According to PET-OMat-S (machine-learned potential), Sc2TiN3 [P-3m1, no. 164] has a mean atomic volume of 10.8 Å^3/atom.
According to GGA-PBEsol, Al5P2AsSb2 [R3m, no. 160] has a mean atomic volume of 24.2 Å^3/atom.
At the r²SCAN level, Ba4SeS5 [Cm] shows a mean atomic volume of 30.3 Å^3/atom.
According to r²SCAN+SOC, ordered WSi0.75Ge1.25 [Imm2, no. 44] (at 5 GPa) has a mean atomic volume of 14.1 Å^3/atom.
At the GGA-PBEsol level, MgCN2 [R-3m, no. 166] (-1% uniaxial strain along [11-20]) shows a mean atomic volume of 10.8 Å^3/atom.
According to r²SCAN, ordered Mo0.75W0.25S3 [P1, no. 1] has a mean atomic volume of 25.3 Å^3/atom.
At the r²SCAN level, CuNbO3 [C2/m, no. 12] (-3% biaxial strain in the (100) plane) shows a mean atomic volume of 13.1 Å^3/atom. Experiment gives unstrained CuNbO3 (C2/m) a volume of 13.54 Å³/atom (diffraction).
According to PET-OMat-S (machine-learned potential), Hf2Ge [I4/mcm] has a mean atomic volume of 19.4 Å^3/atom.
At the r²SCAN level, ordered Mg0.5Hg0.5Se [P3m1, no. 156] shows a mean atomic volume of 27.9 Å^3/atom.
At the HSE level, CdIn2SiP4 [I-42m, no. 121] shows a mean atomic volume of 23.4 Å^3/atom.
At the r²SCAN level, ScAgZnAl [F-43m, no. 216] shows a mean atomic volume of 16.9 Å^3/atom.
At the GGA-PBEsol level, WMoN [P4/nmm, no. 129] shows a mean atomic volume of 11.8 Å^3/atom.
At the vdW-DF2 level, Ti3Cd [P63/mmc, no. 194] shows a mean atomic volume of 19.0 Å^3/atom.
At the HSE level, VAs4 [C2/c] shows a mean atomic volume of 18.9 Å^3/atom.
According to HSE, Pb2Zn3S2Te3 [R3m] has a mean atomic volume of 31.2 Å^3/atom.
According to MACE-MPA-0 (machine-learned potential), InAlWO6 [P-31c, no. 163] (+1% biaxial strain in the (0001) plane) has a mean atomic volume of 11.6 Å^3/atom.